Simulation summary

Task: estimate the PET-OMat-S (machine-learned potential) result for Cd3SeTe2 (Cm, no. 8).
Answer: V/N 34.1 Å³ per atom

Task: estimate the r2SCAN result for a neutral Bi-on-Sb antisite in a sheet of Bi4Sb2Te9 (30-atom cell).
Answer: calculated largest energy gap near the Fermi level 1.065 eV and calculated HOMO-LUMO gap 1.065 eV

Task: estimate the PBE result for the (010) surface of InGa2P3 (Imm2) (11.8 Å film) (remark: doubtful: it includes the strain energy of another functional's geometry).
Answer: E_surf 0.70 J m⁻²

Q: What does PET-OMat-S (machine-learned potential) give for ordered In0.4Ga0.2Al0.4As (R3m, no. 160)?
A: The B0 is 57 GPa.

Q: What does HSE06 give for a Ge_Ga center in InGaS3 (indium gallium sulfide) (R32, no. 155) (dopant: Ge, 25%) (remark: doubtful: the moment doesn't fit the electron count, so bands are partly filled on this k-mesh)?
A: The calculated largest energy gap near the Fermi level is 0.424 eV, the calculated HOMO-LUMO gap is 0.000 eV, the net magnetic moment of the simulation cell (spin only) is 0.734 Bohr magnetons and the maximum local spin moment is 0.158 Bohr magnetons.
In experiments on undoped InGaS3 (P61), the band gap is 2.73 eV (imaging spectroscopic ellipsometry).

Task: estimate the vdW-DF-cx result for a (110) slab of δ′-Ti2N (film 5.9 angstroms in thickness).
Answer: N(E) within ~0.2 eV of EF 1.032 states/eV per atom

Q: What does LDA give for the (001) surface of RuAl (P213) (4.8 Å film)?
A: The calculated bandgap energy is 0.00 eV.
As measured, bulk RuAl (Pm-3m) has a band gap of 0 eV (metallic, no gap).

Q: What does MACE-MPA-0 (machine-learned potential) give for ordered Hg0.5Zn0.5S0.5Se0.5 (R3m, no. 160)?
A: The single-crystal elastic constant C44 is 16.06 GPa.

Q: What does HSE06 give for Ga5P3As2 (Cm)?
A: The calculated largest energy gap near the Fermi level is 1.900 eV and the calculated HOMO-LUMO gap is 1.900 eV.
In the lab, GaAs0.4P0.6 (alloy, F-43m) shows a band gap of 2.1 eV (300 K).

Q: What does EAM (force field) give for FeCoPd (I4mm) (remark: without LO-TO splitting)?
A: The highest Γ-point phonon frequency is 259 cm⁻¹.

Task: estimate the PBE result for a (0001) slab of dhcp Cu (film 6.3 angstroms in thickness).
Answer: E_surf 1.30 J m⁻²
Experimentally, Cu (Fm-3m) has a mean surface energy of 1.67 J/m².

Task: estimate the PBE result for TaNbCN (Imm2, no. 44).
Answer: formation enthalpy -0.73 eV/atom

Q: What does PBE0@PBE give for the (100) surface of Si2CN4 (Aea2) (5.5 Å film)?
A: The calculated bandgap energy is 5.68 eV.

Q: What does r2SCAN give for a (001) slab of intermetallic Co2Cu (P2/m, no. 10) (film 18.2 angstroms in thickness)?
A: The N(E) within ~0.2 eV of EF is 0.656 states/eV per atom, the near-EF spin polarization is -56.68 % and the maximum local spin moment is 1.964 Bohr magnetons.

Task: estimate the PBEsol result for the (100) surface of monoclinic InGaO3 (C2/m) (6.4 Å film).
Answer: electron affinity 4.85 eV

Task: estimate the PET-OMAD-S (machine-learned potential) result for Ga substituting for Sn in SnSi3C2Ge2 (R3m) (1 in 4).
Answer: energy of substitution -0.51 eV

Q: What does PBE give for the (11-20) surface of CuPt-ordered InAlP2 (R3m) (10.0 Å film) (remark: doubtful: it includes the strain energy of another functional's geometry)?
A: The E_surf is 0.67 J m⁻².

Q: What does PBE+D3(BJ) give for ordered Cs0.25K0.25Na0.5 (P4/mmm, no. 123) (remark: doubtful)?
A: The highest phonon frequency at q = 0 for the cell used in the calculation is 98.29 cm⁻¹.

Q: What does revPBE+D3(BJ) give for zinc-blende ZnSe (F-43m) (remark: doubtful: it includes the strain energy of another functional's geometry)?
A: The formation enthalpy is -0.62 eV/atom.
In the lab, it shows a formation enthalpy of -157.8 kJ/mol (α, 298.15 K, second-law evaluation, uncertainty 13, torsion-effusion vapour pressure).

Task: estimate the PBE+D3(BJ) result for AlCl3 (aluminum chloride) (C2/m, no. 12).
Answer: static k value 5.7

Q: What does r²SCAN+rVV10 give for a (11-20) slab of ordered InP0.5Sb0.5 (P3m1, no. 156) (film 6.6 angstroms in thickness)?
A: The ionization potential is 5.23 eV.

Q: What does PBE give for ordered Li2Se0.75S0.25 (Pm-3m, no. 221)?
A: The average high-frequency dielectric constant is 4.204, the directionally averaged long-wavelength refractive index is 2.050 and the Δn (ne − no) is 0.000.

Task: estimate the PBE result for a (100) slab of In2AlNAs2 (Imm2, no. 44) (film 3.8 angstroms in thickness).
Answer: electron affinity 4.19 eV

Q: What does LDA give for TiGeO4 (P6_3mc, no. 186)?
A: The calculated bandgap energy is 4.45 eV.

Q: What does PBE give for an Au_Co center (4-fold site) in Ti4Co7Ge6 (titanium cobalt germanide) (Im-3m, no. 229) (dopant: Au, 7.14%)?
A: The unit-cell parameter a is 7.716 Å, the mean dopant–neighbour distance over the 4 closest atoms is 2.543 Å and the change in average atomic volume is 2.292 %.

Q: What does PBE+D3(BJ) give for Cu2WS2Se2 (P2, no. 3)?
A: The calculated bandgap energy is 0.99 eV.

Task: estimate the r2SCAN result for a neutral Pt_Sn center in Sn3PtS7Se (R3m, no. 160) (supercell of 24 atoms).
Answer: average nearest-neighbor outward relaxation at the defect site -0.167 Å and maximum change in position of a host atom 0.171 Å

Q: What does r2SCAN give for the (10-10) surface of wurtzite ZnO (P63mc) (11.2 Å film) (remark: doubtful: it includes the strain energy of another functional's geometry)?
A: The E_surf is 1.12 J m⁻².

Q: What does PBE+D3(BJ) give for MoSTe (P-3m1)?
A: The unit-cell parameter a is 3.319 Å, the cell length c is 12.94 Å, the ρ is 6.880 g/cm³, the mean nearest-neighbour distance is 2.515 Å and the mean spacing of neighbouring layers is 6.468 Å.

Q: What does optB88-vdW give for a two-dimensional (2D) nanosheet of ordered W0.5Mo0.5Se2 (C2/m, no. 12) (1L)?
A: The electron affinity is 3.82 eV.

Q: What does rev-vdW-DF2 give for a (100) slab of NbWSi4 (niobium tungsten silicide) (C2/m, no. 12) (film 8.0 angstroms in thickness) (remark: doubtful: it includes the strain energy of another functional's geometry)?
A: The E_surf is 2.23 J m⁻².

Task: estimate the PET-MAD-S 1.6 (machine-learned potential) result for HfZr2N3 (C2/m).
Answer: formation enthalpy -1.96 eV/atom